Calculations on InGa₂Se₄ (P-42m, no. 111) (under biaxial strain of -1.2% in the (100) plane) with PBEsol yield a volume of 27 Å³ per atom.
With HSE06+D3, we obtain for CH₃SiNO (Pnma, no. 62) a volume of 13 Å³ per atom.
Calculations on Cd2Hg4S3Se3 (Cm) with Stillinger-Weber (force field) yield a volume of 26 Å³ per atom.
Calculations on ScIr₂In (Fm-3m, no. 225) with r²SCAN yield a volume of 17 Å³ per atom.
With HSE06, we obtain for LiYTi₂O₆ (R3, no. 146) a volume of 11 Å³ per atom.
With PBEsol, we obtain for In₇NAs₃Sb₃ (R3m, no. 160) a volume of 29 Å³ per atom.
With PBEsol, we obtain for pre-perovskite PbTiO3 (I4/m) (at 10 GPa) a volume of 13 Å³ per atom. Experiment gives PbTiO3 (I4/m) at ambient pressure a volume of 14.65 Å³/atom (293 K, diffraction).
Calculations on Rn (Im-3m, no. 229) (P = 1.5 GPa) with HSE06+D3 yield a volume of 56 Å³ per atom.
Calculations on C₄H₈N₁₀O₈ (P-1, no. 2) (P = 1.5 GPa) with r2SCAN+D3(BJ) yield a volume of 9 Å³ per atom. Experimentally, C4H8N10O8 (P-1) at ambient pressure has a volume of 9.79 Å³/atom (296 K, diffraction).
Calculations on BaSrZr₂O₆ (Amm2, no. 38) (under biaxial strain of +1% in the (100) plane) with rigid-ion Morse (force field) (remark: doubtful) yield a volume of 15 Å³ per atom.
With HSE06, we obtain for GdRhP (I4₁md, no. 109) a volume of 19 Å³ per atom.
With PET-OMat-S (machine-learned potential), we obtain for CrFe₅Pd₂ (I4/mmm, no. 139) a volume of 13 Å³ per atom.
With MEAM (force field), we obtain for rhodium (Fm-3m, no. 225) (uniaxial strain ∥ [111]: +2.4%) a volume of 14 Å³ per atom. When unstrained Rh (Fm-3m) is measured, the volume is 13.75 Å³/atom (diffraction).
With r²SCAN, we obtain for Co₃Ni₃Ge₂Si₄ (Pm, no. 6) (P = 16 GPa) a volume of 11 Å³ per atom.
With r²SCAN, we obtain for NbNi₂ (P6₃/mmc, no. 194) a volume of 13 Å³ per atom.
With MACE-MPA-0+D3(BJ) (machine-learned potential), we obtain for SrZn7O8 (P3m1) a volume of 13 Å³ per atom.